First-principles data

1. BaAl2S4 (barium thioaluminate) (I422): HISS bulk modulus 36 GPa
2. D019 WCo3 (P63/mmc), -3% uniaxial strain along [0001]: BEEF-vdW density of states within about 0.2 eV of the Fermi level 0.605 states/eV per atom, spin polarisation near the Fermi level -33.10 %, largest spin moment on one atom 0.384 μB, energy relative to the unstrained cell 16.01 meV/atom, uniaxial stress, positive in tension -14.40 GPa
3. Mg4IrCu (I422), at 2.5 GPa: HSE06 density of states within about 0.2 eV of the Fermi level 0.140 states/eV per atom
4. chalcopyrite silver thiogallate (I-42d), -3% biaxial strain in the (110) plane: PET-OMat-S (machine-learned potential) (remark: without LO-TO splitting) top optical phonon 354 cm⁻¹ [measured: unstrained AgGaS2 (I-42d): highest zone-centre phonon = 368 cm⁻¹ (a transverse E mode)]
5. MgZn2S3 (P3m1), on the lattice of MgCd2S3: HSE06 mean distance to the nearest neighbour 2.488 Å, mean distance from the Zn site to its 4 nearest neighbours 2.499 Å
6. BaPbCdO2Cl2 (Cm), on the lattice of SrPbCdO2Cl2: HSE06 theoretical smallest direct gap 3.913 eV
7. Au2CdSiTe4 (I-4): PET-OMat-S (machine-learned potential) energy of formation -0.13 eV per atom
8. NbTi2C2N (Amm2): PBEsol bulk modulus 257 GPa